Simulation summary

ZrSn2Se4Te2 in P3m1 (+1.5% biaxial strain in the (0001) plane) was studied in r2SCAN-L, where its density of electronic states g(E) within roughly 0.2 eV on either side of the Fermi level equals 0.102 states/eV per atom.
Within DFT-HSE06, ScFeAu4 in P4/mmm is found to have a calculated energy band gap of 0.00 eV.
Hg2Ga2S3Se in Cm (on the lattice of In2Ga2S3Se) was studied in r2SCAN+rVV10, where its calculated energy band gap equals 0.00 eV.
NbMoSi2 in P3m1 was studied in DFT (LDA), where its density of electronic states g(E) within roughly 0.2 eV on either side of the Fermi level equals 0.515 states/eV per atom.
W3Fe5 in P4/mmm was studied in optB88-vdW, where its atomic volume equals 13.0 Å^3/atom.
copper indium disulfide in R3m was studied in DFT (LDA), where its atomic volume equals 20.1 Å^3/atom. When CuInS2 (I-42d) is measured, the volume is 21.20 Å³/atom (diffraction).
Ti3CoIr2Al6 in Cmmm (P = 20 GPa) was studied in rev-vdW-DF2, where its density of electronic states g(E) within roughly 0.4 eV on either side of the Fermi level equals 0.588 states/eV per atom.
Within HISS, CuAgB2S2Se2 in C2 ((010)-plane biaxial strain: -0.8%) is found to have a calculated energy band gap of 3.10 eV.
Ca3Mg3Zn2 in P-62m was studied in PET-OMAD-S (machine-learned potential), where its stiffness matrix element C44 equals 21.28 GPa, its ν_H equals 0.298, its longitudinal wave velocity of the polycrystalline aggregate equals 4.396 km s⁻¹, its transverse sound velocity v_t of the polycrystalline aggregate equals 2.360 km s⁻¹ and its θ_D from the mean sound velocity equals 264.7 K.
Within DFT-PBEsol, Ta2MoWC3 in R3m is found to have an atomic volume of 11.6 Å^3/atom.
BaRu2O6 in P-31m was studied in DFT-PBEsol, where its atomic volume equals 14.5 Å^3/atom.
Within r2SCAN+D3(BJ)+SOC, K5CuSbAs in R3m is found to have an electron effective mass of 0.24 mₑ.